Calculated properties

When a 2D slab of tungsten molybdenum sulfide (W2MoS6) (Cm) (1L) is calculated with PBE, the VBM depth below vacuum is 5.77 eV.

When the (101) face of cooperite (PtS) (film thickness 12.1 Å) is calculated with LAK, the VBM depth below vacuum is 5.54 eV.

We ran LAK on a 2D slab of Sn2SSe (P21/m) (1L) and found that its VBM depth below vacuum is 4.38 eV.

We ran PBE on a thin (001)-oriented layer of scandium nitride (ScN) (thickness of about 9 Å, with substitution of the outermost Sc by Al) and found that its VBM depth below vacuum is 5.37 eV.

We ran rev-vdW-DF2 on a 2D slab of Ge2Bi3SbTe8 (Pm) (1L) and found that its VBM depth below vacuum is 5.31 eV.

We ran RPBE on the (010) face of strontium silicide (Sr2Si) (Pnma) (film thickness 10.2 Å) and found that its VBM depth below vacuum is 1.49 eV.

When a sheet of B2CSe (R3m) (3 layers) is calculated with rev-vdW-DF2, the VBM depth below vacuum is 4.08 eV.

When the (110) rock-salt BaO surface (film thickness 11.9 Å) is calculated with r²SCAN+D3(BJ), the VBM depth below vacuum is 2.76 eV. Measurements on BaO (Fm-3m) find an ionisation energy of 5 eV (photoemission threshold).

When the (110) surface of AlTaO4 (C2/m) (7.2 Å film) is calculated with HSE06@PBE, the VBM depth below vacuum is 8.46 eV.

We ran PBE on the (110) face of titanium platinum silicide (TiPtSi) (F-43m) (film thickness 8.3 Å) and found that its VBM depth below vacuum is 4.18 eV.

We ran PBE+D3 on a 2D slab of gallium selenide (GaSe) (P-6m2) (4L) and found that its VBM depth below vacuum is 5.22 eV. Experimentally, GaSe (P-6m2) has an ionisation energy of 5.4 eV (ultraviolet photoemission in ultrahigh vacuum).

When the (110) surface of zinc-blende ZnSe (F-43m) (8.0 Å film) is calculated with revPBE+D3(BJ), the VBM depth below vacuum is 5.58 eV. As measured, it has an ionisation energy of 6.82 eV ((110) face, photothreshold).

When a sheet of Ge2SSe (P21/m) (1 layer) is calculated with LDA (remark: doubtful), the VBM depth below vacuum is 4.78 eV. As measured, Ge2SSe (alloy, Pnma) has an ionisation energy of 5.6 eV (XPS).

We ran PBE on the (11-20) face of tin silicide (SnSi3) (R3m) (H-terminated 8.1 Å slab) and found that its VBM depth below vacuum is 4.70 eV.

We ran PBE0@PBE on a 2D slab of Ga2TeSe (R3m) (3L) (remark: doubtful) and found that its VBM depth below vacuum is 5.05 eV.

When a 2D slab of InGaSSe (P-3m1) (1L) is calculated with r²SCAN+rVV10 (remark: doubtful), the VBM depth below vacuum is 6.11 eV.